In experiments on AgGaO2 (3-layer polytype, R-3m), the highest zone-centre phonon is 674 cm⁻¹ (powder, Raman). We ran DFT (PBEsol) on 2H-silver gallium oxide (No. 194) (remark: without LO-TO splitting) and found that its highest Γ-point phonon frequency is 684 cm^-1. When YInN$_2$ (No. 166) is calculated with DFT (PBEsol) (remark: without LO-TO splitting), the highest Γ-point phonon frequency is 569 cm^-1. When B$_2$NP (No. 115) is calculated with GFN1-xTB (tight binding) (remark: without LO-TO splitting), the highest Γ-point phonon frequency is 909 cm^-1. When CaGaSiH (No. 156) (+3% biaxial strain in the (0001) plane, other dimensions held) is calculated with MACE-MPA-0 (machine-learned potential) (remark: without LO-TO splitting), the highest Γ-point phonon frequency is 1148 cm^-1. We ran DFT (PBEsol) on PbFCl-type CaFCl (remark: without LO-TO splitting) and found that its highest Γ-point phonon frequency is 340 cm^-1. We ran DFT (PBE) on Mo$_3$Ni (No. 221) (remark: without LO-TO splitting) and found that its highest Γ-point phonon frequency is 255 cm^-1. We ran PET-OMAD-S (machine-learned potential) on LiPt$_5$ (No. 191) (remark: without LO-TO splitting) and found that its highest Γ-point phonon frequency is 262 cm^-1. When MgGeN2 (R-3m) is calculated with PET-MAD-S 1.6 (machine-learned potential) (remark: without LO-TO splitting), the highest Γ-point phonon frequency is 734 cm^-1. We ran MACE-MPA-0 (machine-learned potential) on NbMo$_3$N$_4$ (No. 187) (remark: without LO-TO splitting) and found that its highest Γ-point phonon frequency is 609 cm^-1. In the lab, GaP (zinc blende, F-43m) at ambient pressure shows a highest zone-centre phonon of 367 cm⁻¹ (Raman spectroscopy). We ran DFT (PBEsol) on zinc-blende gallium(III) phosphide (at 1.5 GPa) (remark: without LO-TO splitting) and found that its highest Γ-point phonon frequency is 364 cm^-1. In experiments on ZnS (F-43m), the highest zone-centre phonon is 277 cm⁻¹ (Raman scattering at room temperature). We ran DFT (PBEsol) on 4H-ZnS (P63mc) (remark: without LO-TO splitting) and found that its highest Γ-point phonon frequency is 338 cm^-1. We ran DFT (PBEsol) on ordered In$_{0.5}$Sc$_{0.5}$N (No. 115) (on the lattice of InGaN2) (remark: without LO-TO splitting) and found that its highest Γ-point phonon frequency is 678 cm^-1. In experiments on NaCl (Fm-3m), the highest zone-centre phonon is 164 cm⁻¹ (film, far-infrared transmission). When B1 table salt is calculated with DFT (PBEsol) (remark: without LO-TO splitting), the highest Γ-point phonon frequency is 167 cm^-1. We ran DFT (PBEsol) on rock-salt zirconium mononitride (No. 225) (-2.25% biaxial strain in the (001) plane, other dimensions held) (remark: without LO-TO splitting) and found that its highest Γ-point phonon frequency is 567 cm^-1. When β-brass (CuZn) (No. 221) (-1% biaxial strain in the (111) plane) is calculated with DFT (PBEsol) (remark: without LO-TO splitting), the highest Γ-point phonon frequency is 222 cm^-1. In the lab, SbAl (F-43m) shows a highest zone-centre phonon of 319 cm⁻¹ (infrared reststrahlen reflectivity). When SbAl (No. 141) is calculated with DFT (PBEsol) (remark: without LO-TO splitting), the highest Γ-point phonon frequency is 201 cm^-1. When half-Heusler LiCdN (No. 216) is calculated with DFT (PBEsol) (remark: without LO-TO splitting), the highest Γ-point phonon frequency is 339 cm^-1. We ran DFT (PBE) on AlB2-type scandium diboride (at 6 GPa) (remark: without LO-TO splitting) and found that its highest Γ-point phonon frequency is 782 cm^-1. When Ag3VSe4 (I-43m) is calculated with DFT (PBEsol) (remark: without LO-TO splitting), the highest Γ-point phonon frequency is 262 cm^-1. We ran PET-OMat-S (machine-learned potential) on InGaBN$_3$ (No. 44) (remark: without LO-TO splitting) and found that its highest Γ-point phonon frequency is 880 cm^-1. We ran PET-OMAD-S (machine-learned potential) on HfNiGe (F-43m) (remark: without LO-TO splitting) and found that its highest Γ-point phonon frequency is 239 cm^-1. We ran DFT-LDA on NiTe (P63/mmc) (on the lattice of PdTe) (remark: without LO-TO splitting) and found that its highest Γ-point phonon frequency is 113 cm^-1. In the lab, unstrained PbS (Fm-3m) shows a highest zone-centre phonon of 65.04 cm⁻¹ (300 K, zone-centre TO phonon). When galena (PbS) (Fm-3m) (+3% biaxial strain in the (111) plane) is calculated with DFT (PBEsol) (remark: without LO-TO splitting), the highest Γ-point phonon frequency is 73 cm^-1. Experimentally, unstrained AlP (F-43m) has a zone-centre TO phonon of 13.2 THz. We ran DFT (PBEsol) on zinc-blende aluminium phosphide (No. 216) (+2% uniaxial strain along [001]) (remark: without LO-TO splitting) and found that its highest Γ-point phonon frequency is 433 cm^-1.